First-principles data

With LDA (VWN), we obtain for rhombohedral Rh2PtAl4 (R-3m, No. 166) a theoretical electronic band gap of 0.00 eV.

With WC, we obtain for AgAuZnGeTe4 (P2) (2 + 2 superlattice) a theoretical electronic band gap of 0.00 eV.

Calculations on monoclinic Cu4Ge2TeSSe4 (Cm, No. 8) (1 + 1 superlattice) with PBEsol+D3(BJ) (remark: doubtful: the gap is so narrow that the bands may be crossed or inverted) yield a theoretical electronic band gap of 0.14 eV.

Calculations on tetragonal BaMgSbH (P4/nmm, No. 129) with PBEsol yield a theoretical electronic band gap of 0.63 eV.

With PBEsol, we obtain for cubic Mn2CoIn (F-43m, No. 216) (remark: not the ground state) a theoretical electronic band gap of 0.00 eV.

With HSE06, we obtain for trigonal KNaCu2TeSe (P3m1, No. 156) (1 + 1 superlattice) a theoretical electronic band gap of 0.91 eV.

With HSE06, we obtain for LuBiO4 (C2/c) (remark: doubtful: the cell may not be fully relaxed) a theoretical electronic band gap of 2.27 eV.

As measured, RuB2 (Pmmn) has a band gap of 0 eV (a metal, no gap). With HSE06, we obtain for orthorhombic ruthenium diboride a theoretical electronic band gap of 0.00 eV.